First-principles data

formula & space group & system & theory & remark & result & lab value \\
\hline
SrCaRu$_2$O$_6$ (strontium calcium ruthenium oxide) & #121 & under biaxial strain of +3% in the (100) plane & GGA-PBE & - & volume 12.5 Å³/atom & - \\
MgGeO$_2$ & #36 & uniaxial [010] strain of +1.5% & PBE0@PBE & - & calculated band gap 3.47 eV & - \\
BaMnF$_4$ (barium manganese fluoride) & #36 & - & optB88-vdW & - & largest spin moment on one atom 4.608 μB & ordered moment = 4.8 μB (for Mn, neutron diffraction) \\
Al$_2$B$_2$N$_3$P & #38 & - & MACE-MPA-0 (machine-learned potential) & - & volume 9.9 Å³/atom & - \\
Mg$_{14}$AgSb (magnesium silver antimonide) & #187 & - & r²SCAN & - & formation energy -0.05 eV/atom & - \\
Ga$_3$B$_2$P$_5$ & #160 & - & PET-OMAD-S (machine-learned potential) & - & volume 16.5 Å³/atom & - \\
Sr$_2$ZrRuO$_6$ (strontium zirconium ruthenium oxide) & #127 & uniaxial [110] strain of -1% & MACE-MPA-0 (machine-learned potential) & - & energy relative to the unstrained cell 0.785 meV/atom; uniaxial stress, positive in tension -1.891 GPa & - \\
Sc$_3$Ni$_9$Ga$_4$ intermetallic & #221 & - & GGA-PBE & - & largest spin moment on one atom 0.000 μB & - \\
Ruddlesden–Popper Li$_2$SrNb$_2$O$_7$ & #139 & - & GGA-PBE & doubtful: it includes the strain energy of another functional's geometry & formation energy -2.65 eV/atom & - \\
ScGaN2 & R-3m & - & GGA-PBE & - & calculated band gap 0.84 eV & - \\
HfV3S4O4 & Cmmm & - & GGA-PBE & - & net magnetic moment 0.25 μB/atom & - \\
Ga4PAsSb2 & P1 & Cm order with 46% unlike pairs & r²SCAN & - & density of states within about 0.4 eV of the Fermi level 0.035 states/eV per atom & - \\
half-Heusler lithium zinc phosphide & - & - & GGA-PBE & without LO-TO splitting & highest zone-center phonon frequency 357 cm-1 & highest zone-centre phonon = 363 cm⁻¹ (Raman scattering) \\
InGaS$_3$ (indium gallium sulfide) & #8 & (010) plane strained biaxially by +1.5%, remaining dimensions unchanged & HSE06@PBE & - & calculated band gap 1.71 eV & unstrained InGaS3 (P61): band gap = 2.73 eV (imaging spectroscopic ellipsometry) \\
WMoS$_3$Te & #11 & - & vdW-DF-C09 & - & volume 19.5 Å³/atom & - \\
CoVSe$_4$ (cobalt vanadium selenide) & #65 & - & PW91 & - & formation energy -0.30 eV/atom & - \\